Computed values

amorphous SiO2 with 4.1 OH per nm², O atom (in C7H8OSi; bonded to C and Si; accepting an H bond from O) of the adsorbed product of the step O-H* + O-SiPh(OMe)2* → (O)2SiPh(OMe)* + MeOH (earlier: SiPh(OMe)3 binds at O-H and loses OMe as MeOH), coverage 0.69 per nm²
functional: HSE06 ΔSCF on r2SCAN+rVV10 geometries
remark: not checked against measurements; one small patch, and a learned potential made the glass; the surface is metastable, as it has a lower form; the product may have lower forms
core-level O 1s binding-energy shift (relative to O bonded to C and Si in gaseous SiPh(OMe)3): 0.54 eV

an isolated pair of neutral Mn and Cd atoms, lowest electronic state found, head-on collision, by centre-of-mass energy
functional: scalar-relativistic r2SCAN
remark: not checked against measurements
minimum interatomic separation R_min in a collision at 1000 eV: 0.607 Å
minimum interatomic separation R_min in a collision at 3000 eV: 0.4287 Å

otherwise H-covered Ge(001)-2×1, reaction Si4H10(g) → Si2H5* + Si2H5* (dissociative adsorption) at the two atoms of one dimer (bare Ge and bare Ge), 2.56 nm² cell
functional: r2SCAN+rVV10
remark: not checked against measurements
adsorption energy prior to reaction, negative for binding: -0.66 eV
energy change on going from the separated reactants to the product: -2.34 eV

a-InGaZnO4 (cooling rate 270 K/ps), Ga atom (bonded to 4 O; 3.00 Å from the defect) at interstitial H (charge +1; as a hydroxyl; nearest metals In at 2.6 Å, In at 2.7 Å, In at 2.8 Å, Ga at 2.8 Å and Zn at 2.9 Å)
functional: r2SCAN meta-GGA
remark: not checked against measurements; a learned potential made the glass; includes a lasting rearrangement of the glass; without the cell's charged background, about 0.2 eV higher per unit of positive charge; with the core hole its sign may differ
initial-state contribution to the Ga 1s binding energy shift from the average over Ga atoms in the defect-free film: -0.07 eV
initial-state contribution to the Ga 1s binding energy shift, referenced to the same atom with no defect present: -0.03 eV

bare Mo(110) surface, surface Mo atom (bonded to 10 Mo, and to 2 Si of the adsorbate; level with the adsorbate-free surface's top heavy atom) beside reacted Si2Cl6 (split into 2 × ClSi (on Mo) and 4 × Cl (on Mo)), θ = 0.89 nm⁻²
functional: RPBE ΔSCF on r2SCAN+rVV10 geometries
remark: its lab check passed, but had no case like this; other products may be lower
BE(Mo 3d5/2) relative to the Fermi edge with single-line experimental calibration: 227.61 eV
Mo 3d5/2 BE shift from the substrate signal: -0.29 eV

t-phase ZrO2 (space group P42/nmc) with 6.25 cation% Te, fully relaxed, single Zr30Te2O64 SQS
functional: HSE06 on r2SCAN+rVV10 geometries
remark: the same calculation in r2SCAN+rVV10 missed its lab check
energy referenced to the polar Pca21 structure: 49.9 meV per formula unit

SiH4* + Cl* -> SiH3* + HCl* step on the Si-terminated tetragonal MoSi2(112) slab
functional: optB88-vdW//rev-vdW-DF2
remark: the same calculation in rev-vdW-DF2 missed its lab check
barrier height from the separately adsorbed reactants: 1.56 eV

HfO2:Ti (Pca2₁, Ti on 6.25% of cation sites), on a (111) polar-phase template at -3% epitaxial strain, in its own energetically favored orientation, one Hf30Ti2O64 quasirandom configuration
functional: r2SCAN+rVV10
remark: not checked against measurements
computed E_g (counting any defect levels): 3.46 eV

monoclinic HfO2, nearest-neighbor F_{i}–H_{i} pair, charge +1, spin 1/2, about C1 symmetry, nucleus: Hf with 7 O at 2.04 to 2.24 Å, 4.25 Å from the atom with the most spin
functional: DD-PBE0 on HSE06 geometries
N↑ − N↓ in the atom's Voronoi cell: 0.006 electrons

gas-phase ligand exchange Ti(N(CH3)2)4 + BH3 → TiH(N(CH3)2)3 + BH2N(CH3)2
functional: ωB97X-D3(BJ)
reaction entropy ΔS_r (298 K, 1 bar): 7.7 J/(mol K)
ZPE contribution to the enthalpy of reaction: 11.0 kJ/mol

N on O's site in a stack of monoclinic HfO2(001) between TaN(001) electrodes, 2.1 Å from the electrode's outer plane at interface 1, at a site bonded to 2 Hf + 1 Ta, 7.5×10¹³ per cm²
functional: HSE06 hybrid DFT
remark: one site in one model
Bader charge transfer from defect to electrode, in electrons gained by the electrode: 0.40
net Bader charge of the N atom: -1.78 e

gas-phase reaction HCl + SiH(OSiH3)3 → H2 + SiCl(OSiH3)3, second reactant: a molecular model of a hydride; surface modeled: silica
functional: ωB97X-D3(BJ)
d(H-Cl) for the reacting bond of reactant 1: 1.28 Å
MBO(H–Cl) for the reacting bond in the first reactant: 0.99
separation between the Si and H atoms of the second reactant's reacting bond: 1.47 Å
MBO of the reacting Si–H bond in reactant 2: 0.97
partial atomic charge (Hirshfeld) on the reacting silicon of the second reactant: 0.56 e

Pd in Fm-3m, No. 225, shear plane (111), shear direction [11-2], remaining stresses zero
functional: r2SCAN meta-GGA
remark: a lower, probably false magnetic state was set aside
energy increase ΔE relative to the unsheared crystal at 1.4% shear strain: 0.2 meV/atom
energy increase ΔE relative to the unsheared crystal at 3.5% shear strain: 1.4 meV/atom
energy increase ΔE relative to the unsheared crystal at 5.2% shear strain: 2.9 meV/atom
energy increase ΔE relative to the unsheared crystal at 7% shear strain: 4.6 meV/atom
energy increase ΔE relative to the unsheared crystal at 10.5% shear strain: 8.4 meV/atom
energy increase ΔE relative to the unsheared crystal at 14% shear strain: 12.8 meV/atom

Al-for-W substitution in amorphous WSi2, averaged over sites
functional: PBEsol on r2SCAN geometries
remark: not checked against measurements; a learned potential made the glass; some hops differ from the host atom's; sites were chosen for an easy hop of the host's atom
E_b(solute–V_W), neighbouring pair, positive for attraction: 0.01 eV
activation energy of the vacancy hop relative to that of W itself (difference in barriers minus vacancy binding): -1.38 eV

bare W(110), reaction Ru(EtCp)(NC4H4) → C11H12NRu* + H* (by C-H scission; Ru(EtCp)(NC4H4) = (ethylcyclopentadienyl)(pyrrolyl)ruthenium), 1.13 nm² cell
functional: r2SCAN+rVV10
remark: this method missed its lab check on barriers
apparent activation energy relative to the separated reactants: -4.09 eV

the reactant complex of the gas-phase ligand exchange CuCl + SiH3N(CH3)2 → Cu(N(CH3)2) + SiH3Cl, singlet
functional: r2SCAN-D4//ωB97X-D3(BJ)
remark: not checked against measurements
enthalpy minus the summed enthalpies of the isolated reactants, all at 298 K: -179.7 kJ/mol

amorphous In-Ga-Zn oxide (In:Ga:Zn = 4:2:3), O atom (bonded to 1 Ga and 3 Zn; 3.77 Å from the defect) at interstitial H (charge -1; as a hydroxyl; nearest metals Ga at 2.4 Å, Zn at 2.6 Å, Zn at 2.8 Å, In at 2.9 Å and Ga at 3.0 Å)
functional: r2SCAN meta-GGA
remark: such values missed their lab check; a learned potential made the glass; metals trap two of the electrons, and in HSE06 such forms are almost never as stable as charge +1; the sign means little, as η is near 1
electric quadrupole coupling constant C_Q of the O-17 nucleus: -3.34 MHz
quadrupole asymmetry parameter η: 0.98

V4Zn5 in I4/mmm, No. 139
functional: rev-vdW-DF2
volume per atom: 13.8 Å3/atom
experimental value: volume = 14.22 Å³/atom (diffraction)

dissociation step MoN(CO)3(ad) → MoN(CO)2(ad) + CO(ad) on β-Mo2N(001) with mixed Mo/N termination
functional: r2SCAN+rVV10//rev-vdW-DF2
remark: the same calculation in rev-vdW-DF2 missed its lab check; no saddle, and the path may rise further
top of the proposed energy profile, referenced to the adsorbed reactant: 0.47 eV

intermediate of the gas-phase ligand exchange Cu(iPr-amd) + SiH3N(CH3)2 → Cu(N(CH3)2) + SiH3N(C(CH3)(NCH(CH3)2))(CH(CH3)2), singlet, with both the old and the new bonds; iPr-amd: N,N'-diisopropylacetamidinate
functional: ωB97X-D3(BJ)
Si-N bond distance (bond that forms during the reaction): 1.93 Å
silicon-nitrogen bond order from Mayer analysis for the bond that the reaction forms: 0.66

pristine Co(0001), reaction Hf(NMe2)4 → C8H23HfN4* + H* (by C-H scission; Hf(NMe2)4 = tetrakis(dimethylamido)hafnium) at a full inhibitor layer of aniline (bound by aniline → C6H6N* + ½ H2; 2.0 per nm²), supercell area 1.47 nm², p_gas = 10 Pa
functional: transition-state theory on optB88-vdW//r2SCAN+rVV10
remark: not checked against measurements; an unconfirmed saddle; assumes that the H is carried off; the inhibitors move aside, over an unknown barrier; with estimated vibrations
log10 of the site-normalized net reaction rate in s⁻¹ at 150 °C, with competing channels neglected: 1.1
log10 of the site-normalized net reaction rate in s⁻¹ at 250 °C, with competing channels neglected: -0.1
log10 of the site-normalized net reaction rate in s⁻¹ at 350 °C, with competing channels neglected: -1.0

isolated slab with 6 metal-atom layers built from bulk ferroelectric Pca21 HfO2 in the (001) orientation, P ∥ c, 1×2 supercell of area 52 Å², 2 OH⁻/H⁺ adsorbate pairs on the +/− polar faces, 2 Sc on Hf sites plus 1 V_O, dopants in the first cation layer at the − face
functional: one-shot HSE06 on r2SCAN+rVV10 orbitals and geometries
remark: not checked against measurements; sensitive to the arrangement of H; the k-mesh can miss a band edge
ionisation energy of the positively polarised face: 7.48 eV
ionization energy of the negative polar surface: 6.37 eV
E_ea (positively polarised face): 2.50 eV
depth of the conduction band minimum below the vacuum level of the negative polar face: 1.39 eV
computed E_g (counting any surface states): 4.97 eV

gas-phase reaction ZnH(OiPr) → Zn + iPrOH
functional: transition-state theory on ωB97M(2)//PBE0-D3(BJ)
remark: not checked against measurements
log10(k∞/s⁻¹) at 200 °C: -16.2
log10(k∞/s⁻¹) at 300 °C: -10.9
log10(k∞/s⁻¹) at 400 °C: -7.2

HfO2:Si (Pca2₁, Si on 6.25% of cation sites), ε = -1% (biaxial), (111) film, Hf30Si2O64 SQS supercell, uniform P reversal along the tetragonal-mediated path
functional: r2SCAN+rVV10
remark: the tetragonal structure is distorted
mean anion displacement relative to the cations: 0.428 Å
effective charge per anion over the polarisation reversal path: -1.92 e

one-OH-one-H-per-dimer Si(100)-(2×1) with all OH on the same side of the row, after 1.7 nm⁻² of the OH is displaced by Cl, reaction OH(surface) + HCl(g) → Cl(surface) + H2O(g), surface unit cell of 1.18 nm²
functional: HSE06//r2SCAN+rVV10
remark: r2SCAN+rVV10 missed its lab check on metals
mean ΔE_rxn from zero up to this coverage: -0.21 eV
mean ΔE_rxn from 0.8 nm⁻² up to this coverage: -0.22 eV

Co_Al at the Al3Sc(111)/α-quartz SiO2(0001) coincidence interface with O-terminated SiO2, solute on an Al site 2.3 Å from the interface, one per 0.87 nm², 3:4 cell match, 30° rotation, SiO2 strain 1.7% and 1.7%
functional: r2SCAN meta-GGA
remark: not checked against measurements; an idealized interface, with no sites tried inside the SiO2; the partner has distorted; a lower structure may exist
solute segregation energy, referenced to a substitutional site in bulk Al3Sc (negative values favour segregation): 0.11 eV

the gas-phase reaction HF + Si(NH2)(OSiH3)3 → NH3 + SiF(OSiH3)3, second reactant: a molecular model of an amino group on oxide; surface modeled: silicon oxynitride
functional: transition-state theory with Eckart tunneling on ωB97M-V//ωB97X-D3(BJ)
remark: not checked against measurements; overstated, as the saddle lies below the reactants
log10 of the high-pressure-limit rate constant (cm³ molecule⁻¹ s⁻¹) at 100 °C: -16.3
log10 of the high-pressure-limit rate constant (cm³ molecule⁻¹ s⁻¹) at 200 °C: -16.0
log10 of the high-pressure-limit rate constant (cm³ molecule⁻¹ s⁻¹) at 300 °C: -15.7
log10 of the high-pressure-limit rate constant (cm³ molecule⁻¹ s⁻¹) at 400 °C: -15.5

gas-phase reaction Sn(NEt2)4 + HF → SnF(NEt2)3 + HNEt2
functional: transition-state theory on r2SCAN-D4//PBE0-D3(BJ)
remark: not checked against measurements; the reactants first form a complex; the barrier from the reactants' complex may be much higher; at the collision or kT/h limit
log10(k_obs/s⁻¹) under pseudo-first-order conditions, 100 Pa co-reactant, 300 °C: 6.9

gaseous Ir(Me-amd)(C2H4), name: (N,N'-dimethylacetamidinato)(ethylene)iridium
functional: B2GP-PLYP-D3(BJ)//ωB97X-D3(BJ)
remark: not checked against measurements; an electronic state is unsure
vertical IE: 6.63 eV

a-InGaZnO (In:Ga:Zn = 1:2:1), O atom (bonded to 3 Ga and 1 Zn; 3.22 Å from the defect) at interstitial H (charge -1; as a hydroxyl; nearest metals Ga at 2.5 Å, Ga at 2.6 Å, Ga at 2.6 Å, Ga at 2.6 Å and In at 2.6 Å)
functional: r2SCAN meta-GGA
remark: not checked against measurements; a learned potential made the glass; metals trap two of the electrons, and in HSE06 such forms are almost never as stable as charge +1; without the cell's charged background, about 0.2 eV higher per unit of positive charge; with the core hole its sign may differ
initial-state contribution to the O 1s binding energy shift from the average over O atoms in the defect-free film: -0.14 eV
initial-state contribution to the O 1s binding energy shift, referenced to the same atom with no defect present: -0.10 eV

gaseous Mo(NtBu)2Br, name: bromobis(tert-butylimido)molybdenum
functional: ωB97M-V//ωB97X-D3(BJ)
energy of the relaxed cation relative to the cation at the neutral geometry: -0.46 eV
E(anion//anion) − E(anion//neutral): -0.15 eV

the Σ3 (7 7 -11)/(-5 -5 13)[1-10] asymmetric tilt grain boundary in fcc Al
functional: RPBE
remark: not checked against measurements
work of separation of the interface: 1.36 J m-2